Computed values

Q: What does rev-vdW-DF2 give for WMoTe4 in P-3m1 (+1.5% biaxial strain in the (0001) plane)?
A: The length of lattice vector a is 3.588 Å, the c lattice constant is 27.94 Å, the ρ_calc is 8.427 g/cm³, the average nearest-neighbor distance ⟨dNN⟩ is 2.744 Å, the shortest W nearest-neighbour distance is 2.746 Å and the distance from tungsten to the furthest atom in its first coordination sphere is 2.746 Å.

Task: estimate the PBE result for Mn2IrCu in Pmmm.
Answer: length of lattice vector a 2.724 Å, b 3.667 Å, c lattice constant 5.250 Å, ρ_calc 11.57 g/cm³, average nearest-neighbor distance ⟨dNN⟩ 2.601 Å and shortest Mn nearest-neighbour distance 2.578 Å

Task: estimate the PBEsol result for orthorhombic Ni2MnScP2 in Pmn21 (+3% biaxial strain in the (001) plane).
Answer: length of lattice vector a 3.721 Å, b 6.176 Å, c lattice constant 6.748 Å, ρ_calc 5.981 g/cm³, average nearest-neighbor distance ⟨dNN⟩ 2.350 Å and shortest Sc nearest-neighbour distance 2.552 Å

Experimentally, Li6Hf2O7 (C2/c) has a = 10.416, b = 5.968, c = 10.159 Å (powder X-ray diffraction, on the paper's own axes).
Task: estimate the PBE result for Li6Hf2O7 in C2/c (+1.2% uniaxial strain along [100]).
Answer: length of lattice vector a 10.55 Å, b 5.961 Å, c lattice constant 10.16 Å, ρ_calc 5.396 g/cm³, average nearest-neighbor distance ⟨dNN⟩ 2.009 Å and shortest Hf nearest-neighbour distance 2.033 Å

Experimentally, NaBr (Fm-3m) at ambient pressure has a density of 3.2 g/cm³ (single crystal, 293 K). Experimentally, NaBr (rock-salt (B1), Fm-3m) at ambient pressure has a = 5.96 Å (298 K).
Q: What does r2SCAN give for rock-salt NaBr in Fm-3m (at 3 GPa)?
A: The length of lattice vector a is 5.729 Å, the ρ_calc is 3.635 g/cm³, the average nearest-neighbor distance ⟨dNN⟩ is 2.864 Å, the shortest Br nearest-neighbour distance is 2.864 Å, the distance from bromine to the furthest atom in its first coordination sphere is 2.864 Å and the relative volume change is -9.924 %.

Q: What does PBE+D3(BJ) give for trigonal Ga4TeSeS2 in P3m1 (+0.8% biaxial strain in the (0001) plane)?
A: The length of lattice vector a is 3.805 Å, the c lattice constant is 15.76 Å, the ρ_calc is 4.620 g/cm³, the average nearest-neighbor distance ⟨dNN⟩ is 2.457 Å, the shortest Se nearest-neighbour distance is 2.492 Å and the distance from selenium to the furthest atom in its first coordination sphere is 2.492 Å.

Q: What does PBEsol give for tetragonal MoHfO5 in I4mm?
A: The length of lattice vector a is 5.258 Å, the c lattice constant is 9.646 Å, the ρ_calc is 4.414 g/cm³, the average nearest-neighbor distance ⟨dNN⟩ is 1.854 Å, the shortest Hf nearest-neighbour distance is 1.981 Å and the distance from hafnium to the furthest atom in its first coordination sphere is 2.013 Å.

Q: What does PBE give for tetragonal CrBaO2 in P4/mmm?
A: The length of lattice vector a is 3.991 Å, the c lattice constant is 3.927 Å, the ρ_calc is 5.875 g/cm³, the average nearest-neighbor distance ⟨dNN⟩ is 2.197 Å, the shortest Ba nearest-neighbour distance is 2.800 Å and the distance from barium to the furthest atom in its first coordination sphere is 2.800 Å.

Task: estimate the PBE result for hexagonal CuNiMg2 in P63mc.
Answer: length of lattice vector a 4.366 Å and c lattice constant 7.616 Å

Task: estimate the PBE result for tetragonal Zn8CoLa2 in P4/mmm.
Answer: length of lattice vector a 4.262 Å and c lattice constant 12.45 Å

Q: What does PBE give for PdIr3GeSi in Pmma (at 6 GPa)?
A: The length of lattice vector a is 5.452 Å, the b is 3.883 Å, the c lattice constant is 8.060 Å, the ρ_calc is 15.26 g/cm³, the average nearest-neighbor distance ⟨dNN⟩ is 2.485 Å and the shortest Ge nearest-neighbour distance is 2.458 Å.

Task: estimate the PBE result for orthorhombic TiHfSi4 in Amm2.
Answer: length of lattice vector a 3.616 Å, b 3.612 Å, c lattice constant 14.13 Å, ρ_calc 6.093 g/cm³, average nearest-neighbor distance ⟨dNN⟩ 2.537 Å and shortest Si nearest-neighbour distance 2.408 Å